According to DFT (PBE), orthorhombic Al1 Ga1 N5 Sc3 [Imm2] (remark: doubtful) has a direction-averaged optical dielectric constant of 9.040 and a direction-averaged n(0) of 3.007.
According to DFT (PBE), ZnSnO3 [C2/m] (remark: doubtful) has a direction-averaged optical dielectric constant of 5.148.
At the DFT (PBE) level, tetragonal strontium titanium oxide shows a direction-averaged optical dielectric constant of 6.303 and a direction-averaged n(0) of 2.510. As measured, SrTiO3 (Pm-3m) has an electronic permittivity of 6.1 (from refractive index squared) and a refractive index of 2.49 (average index, visible).
At the DFT (PBE) level, rhombohedral lutetium orthoaluminate (LuAlO<sub>3</sub>) [R-3c] shows a direction-averaged optical dielectric constant of 4.072, a direction-averaged n(0) of 2.018 and a birefringence (n<sub>e</sub> − n<sub>o</sub>) of -0.042. As measured, LuAlO3 (Pnma) has a refractive index of 1.94 (single crystal, at 365 nm, Ce-activated).
According to DFT (r2SCAN), monoclinic Ag1 K1 S4 Sb2 [C2] (remark: doubtful) has a direction-averaged optical dielectric constant of 6.704 and a direction-averaged n(0) of 2.589.
According to DFT (r2SCAN), ferroelectric LiNbO3 [R3c] has a direction-averaged optical dielectric constant of 4.900, a direction-averaged n(0) of 2.213 and a birefringence (n<sub>e</sub> − n<sub>o</sub>) of -0.058. In the lab, LiNbO3 (R3c) shows an electronic permittivity of 4.5 (single crystal, at 1060 nm, square of refractive index at 1.06 um), a refractive index of 2.29 (single crystal, at 633 nm, listed as n0) and a size of the birefringence of 0.086 (single crystal, at 633 nm).
At the DFT (PBEsol) level, rhombohedral O3 Rb2 Sn2 [R-3m] (remark: doubtful) shows a direction-averaged optical dielectric constant of 5.247 and a direction-averaged n(0) of 2.291.
According to PBE+D4, tetragonal Cs2 F1 I1 [P4/mbm] has a direction-averaged optical dielectric constant of 2.830, a direction-averaged n(0) of 1.682 and a birefringence (n<sub>e</sub> − n<sub>o</sub>) of 0.069.
According to DFT (PBEsol), trigonal F6 Ti1 Tl2 [P-3m1] has a direction-averaged optical dielectric constant of 3.305, a direction-averaged n(0) of 1.818 and a birefringence (n<sub>e</sub> − n<sub>o</sub>) of -0.058.
According to DFT (PBE), Li4PCl [R-3m] (remark: doubtful) has a direction-averaged optical dielectric constant of 4.564.
According to DFT (PBEsol), zinc-blende CuCl [F-43m] (remark: doubtful: differences from other cells or methods may come from unequal k-meshes, smearings or other settings) has a direction-averaged optical dielectric constant of 5.916. In experiments on it, the electronic permittivity is 3.7.
At the DFT (PBE) level, orthorhombic Ag1 K2 P1 [Cmcm] shows a direction-averaged optical dielectric constant of 6.450 and a direction-averaged n(0) of 2.540.
According to DFT (PBEsol), Lu2Si2O7 [C2/m] has a direction-averaged optical dielectric constant of 3.320 and a direction-averaged n(0) of 1.822. As measured, Lu2Si2O7 (C2/m) has a refractive index of 1.74 (Ce-doped).
According to DFT (PBEsol), wurtzite CdTe [P63mc] (remark: doubtful) has a direction-averaged optical dielectric constant of 9.001 and a direction-averaged n(0) of 3.000. As measured, CdTe (F-43m) has a refractive index of 2.6724 (at 10000 nm, 300 K). As measured, CdTe (sphalerite, F-43m) has an electronic permittivity of 7.19.
According to DFT (PBEsol), monoclinic ordered Mg<sub>0.5</sub>Cd<sub>0.5</sub>S [Cm] has a direction-averaged optical dielectric constant of 5.051 and a direction-averaged n(0) of 2.247.
According to DFT (PBE), monoclinic As2 Ge1 O1 Ti1 [P2<sub>1</sub>] (remark: doubtful) has a direction-averaged optical dielectric constant of 18.58 and a direction-averaged n(0) of 4.310.
At the DFT (PBEsol) level, monoclinic Ag2 Ga2 S3 Se1 [C2] (remark: doubtful) shows a direction-averaged optical dielectric constant of 8.152 and a direction-averaged n(0) of 2.855.
At the DFT (PBE) level, trigonal Cd1 Mg2 O4 Zn1 [P3m1] (remark: doubtful) shows a direction-averaged optical dielectric constant of 4.358 and a direction-averaged n(0) of 2.088.
At the DFT (PBEsol) level, rhombohedral Al2 In1 O6 Y1 [R32] shows a direction-averaged optical dielectric constant of 4.478, a direction-averaged n(0) of 2.116 and a birefringence (n<sub>e</sub> − n<sub>o</sub>) of -0.043.
At the DFT (PBE) level, monoclinic Cu2 Mg1 O4 Ti1 [C2/m] (remark: doubtful) shows a direction-averaged optical dielectric constant of 7.487.
At the DFT (PBEsol) level, orthorhombic N1 Na3 O6 P2 [Imm2] shows a direction-averaged optical dielectric constant of 2.870 and a direction-averaged n(0) of 1.694.
According to DFT (PBEsol), orthorhombic Ge2 O8 Si1 Sn1 [Imm2] has a direction-averaged optical dielectric constant of 4.247 and a direction-averaged n(0) of 2.061.
At the DFT (PBE) level, c-boron monophosphide shows a direction-averaged optical dielectric constant of 9.191, a direction-averaged n(0) of 3.032 and a birefringence (n<sub>e</sub> − n<sub>o</sub>) of 0.000. In experiments on it, the electronic permittivity is 8.2 (zinc-blende) and the refractive index is 3.34 (at 458 nm, 298 K, Brewster angle).
According to DFT (PBEsol), orthorhombic ordered Ga<sub>0.5</sub>Al<sub>0.5</sub>N [Pmn2<sub>1</sub>] has a direction-averaged optical dielectric constant of 5.130 and a direction-averaged n(0) of 2.265. Experimentally, Ga0.5Al0.5N (alloy, P63mc) has an electronic permittivity of 4.4 (film, in the basal plane, infrared ellipsometry).
At the DFT (PBEsol) level, tetragonal Cd4 S2 Se1 Te1 [I-42m] (remark: doubtful) shows a direction-averaged optical dielectric constant of 8.207 and a direction-averaged n(0) of 2.865.
According to DFT (PBEsol), cubic trimagnesium diarsenide (Mg<sub>3</sub>As<sub>2</sub>) [Pn-3m] (remark: doubtful) has a direction-averaged optical dielectric constant of 10.14 and a direction-averaged n(0) of 3.184.
At the DFT (PBEsol) level, Na3Li5O4 [P-43m] shows a direction-averaged optical dielectric constant of 3.035, a direction-averaged n(0) of 1.742 and a birefringence (n<sub>e</sub> − n<sub>o</sub>) of 0.000.
According to DFT (PBE), trigonal Hg1 O6 Sb2 [P-31m] (remark: doubtful) has a direction-averaged optical dielectric constant of 5.255 and a direction-averaged n(0) of 2.292.
According to DFT-LDA, orthorhombic barium diiodide (BaI<sub>2</sub>) [Pnma] has a direction-averaged optical dielectric constant of 4.793 and a direction-averaged n(0) of 2.189.
According to DFT (PBE), tetragonal ordered AlAs<sub>0.5</sub>P<sub>0.5</sub> [P-4m2] (remark: doubtful) has a direction-averaged optical dielectric constant of 8.790 and a direction-averaged n(0) of 2.965.
According to PBEsol+D3(BJ), AlN [F-43m] has a direction-averaged optical dielectric constant of 4.671. As measured, it has an electronic permittivity of 4.2 (zinc blende).
At the DFT (PBEsol) level, rhombohedral Al2 Ga1 In1 O6 [R3] shows a direction-averaged optical dielectric constant of 3.952, a direction-averaged n(0) of 1.988 and a birefringence (n<sub>e</sub> − n<sub>o</sub>) of -0.045.